MnCoPdNi (space group Pmmm); MACE-MPA-0 (machine-learned potential); heat of formation: 0.0 eV atom⁻¹
trigonal ZrSSe (space group P3m1); LDA; direction-averaged hole mass m$_h$ (harmonic mean): 0.351 m_0; Voigt–Reuss–Hill shear modulus: 30.59 GPa; Young's modulus (Voigt–Reuss–Hill average): 74.36 GPa; elastic stiffness c11: 136.0 GPa; elastic stiffness c12: 29.01 GPa
orthorhombic ZrNBr (space group Pmmn); HSE06@PBE; theoretical E$_{gap}$: 3.1 eV
orthorhombic MoTi$_3$Si$_3$Ge (space group Pmm2), ε$_{biax}$ = -1.2% in the (001) plane; PBEsol; a-axis length: 3.457 angstrom; unit cell dimension b: 4.369 angstrom; lattice constant c: 7.611 angstrom; ρ$_{calc}$: 5.727 g/cm3; avg. NN distance r$_{NN}$: 2.557 angstrom; min. Ge–1NN distance: 2.607 angstrom
cubic HfPbO$_3$ (space group Pm$\bar{3}$m), at p = 5 GPa; rVV10; Voigt–Reuss–Hill shear modulus: 94.30 GPa; Young's modulus (Voigt–Reuss–Hill average): 242.7 GPa; elastic stiffness c11: 368.3 GPa; elastic stiffness c12: 100.7 GPa; elastic stiffness c44: 74.39 GPa
monoclinic Al$_2$GaInO$_6$ (space group Cm), ε$_{biax}$ = -3% in the (010) plane; SevenNet-0 (machine-learned potential); lowest q = 0 optical phonon frequency ν$_{opt}$ (minus sign if imaginary): 91.02 cm⁻¹
monoclinic PdP$_2$ (space group C2/c); PBEsol; heat of formation: -0.5 eV atom⁻¹
orthorhombic NbTi$_2$Hf$_3$N$_6$ (space group Amm2); PBEsol; electronic density of states near the Fermi level (within about 0.4 eV): 0.371 states/eV per atom
rutile ZnF$_2$, uniaxial strain ε = +1.6% along [100]; PBEsol+D3(BJ); CBM effective mass: 0.42 m_0
tetragonal FeSe (space group P4/nmm); PET-OMat-S (machine-learned potential) (remark: doubtful: it includes the strain energy of another functional's geometry); heat of formation: -0.3 eV atom⁻¹ [measured: formation enthalpy = -69 kJ/mol, or -0.358 eV/atom (298 K)]
trigonal AlGaNP (space group P3m1); PBE+D3(BJ); lowest q = 0 optical phonon frequency ν$_{opt}$ (minus sign if imaginary): 73.71 cm⁻¹
LiCuMn4S8 (space group F-43m), on the lattice of LiCuTi4S8; PBEsol (remark: doubtful); electronic density of states near the Fermi level (within about 0.4 eV): 0.518 states/eV per atom; spin polarisation near the Fermi level: -59.70 %
monoclinic Ni$_8$CoFe$_2$Mn (space group C2/m); MEAM (force field) (remark: without LO-TO splitting); highest Γ-point phonon frequency: 307 cm⁻¹
pyrite-type SiO$_2$, at p = 8 GPa; PBE; a-axis length: 4.466 angstrom; ρ$_{calc}$: 4.481 g/cm3; avg. NN distance r$_{NN}$: 1.825 angstrom; shortest Si–X distance (X any atom): 1.825 angstrom [measured: SiO2 (amorphous, fused quartz glass) at ambient pressure: density = 2.2 g/cm³ (293 K)]
orthorhombic TiHf$_2$SiO$_8$ (space group Cmm2); PBEsol; static relative permittivity: 64
hexagonal PdCo (space group P6$_3$/mmc); PBEsol; heat of formation: 0.1 eV atom⁻¹
rutile RuO$_2$, uniaxial strain ε = +1% along [001]; PET-MAD-S 1.6 (machine-learned potential); volume: 10 A^3/atom [measured: unstrained RuO2 (P42/mnm): volume = 10.46 Å³/atom (diffraction)]
monoclinic PdPtSi$_2$ (space group Cc); PET-MAD-S 1.6 (machine-learned potential); Voigt–Reuss–Hill shear modulus: 71.33 GPa; Young's modulus (Voigt–Reuss–Hill average): 186.6 GPa; highest phonon frequency at q = 0 for the cell used in the calculation: 390.2 cm⁻¹; energy per atom referenced to the P21/m atomic arrangement: -3.188 meV per atom; Hill-averaged Poisson ratio: 0.308; longitudinal wave velocity of the polycrystalline aggregate: 5.078 km/s
monoclinic BaNCTeCl (space group P2$_1$/m), ε$_{biax}$ = +1.2% in the (100) plane; PBE (remark: doubtful); direction-averaged hole mass m$_h$ (harmonic mean): 1.743 m_0
In2GaAlN4 (space group Pm); rSCAN; direction-averaged hole mass m$_h$ (harmonic mean): 0.415 m_0
ZrSeTe, 2D sheet; HSE06 (remark: doubtful); electron affinity (EA): 5.0 eV
rhombohedral Hf$_2$CO (space group R$\bar{3}$m); PBEsol; theoretical E$_{gap}$: 0.0 eV
rhombohedral CdMgS$_2$ (space group R$\bar{3}$m); PBEsol; lowest q = 0 optical phonon frequency ν$_{opt}$ (minus sign if imaginary): 118.5 cm⁻¹; average electronic part of the relative permittivity: 7.013; n$_{avg}$ (long-wavelength limit, mean over directions): 2.648
cubic perovskite TiSrO$_3$; PBE (remark: doubtful); direction-averaged hole mass m$_h$ (harmonic mean): 1.181 m_0